DFT results

We ran DFT (r2SCAN) on ScHfInAl in P4mm and found that its interband imaginary permittivity ε″ at 0.5 eV is 48, its interband imaginary permittivity ε″ at 0.75 eV is 38, its interband imaginary permittivity ε″ at 1 eV is 26, its interband imaginary permittivity ε″ at 1.25 eV is 24, its interband imaginary permittivity ε″ at 1.5 eV is 21 and its interband imaginary permittivity ε″ at 2 eV is 15.
We ran r²SCAN+rVV10 shifted to the HSE06 gap on CsSb4O6Br in P6/mmm and found that its n(E ⊥ c) at 589 nm is 2.09 and its refractive index nc at 589 nm is 1.92.
We ran DFT (r2SCAN) on TaNb2W2Mo4 in C2/m and found that its bare intraband plasma frequency ħω_p is 7.09 eV, its minimum unscreened plasma energy over polarizations is 6.85 eV, its energy of the lowest-lying plasmon is 14.78 eV, its Q_LSP (−ε′/ε″) at 633 nm is 0.15, its solar absorptance of an opaque sample is 34 % and its visible light transmission (VLT) through a 10 nm film is 17 %.
We ran hybrid DFT (HSE06) on Li4Ta3NbO12 in R3 and found that its calculated Eg (with SOC) is 5.13 eV. As measured, LiNb0.25Ta0.75O3 (alloy, R3c) has a band gap of 4.18 eV (diffuse reflectance).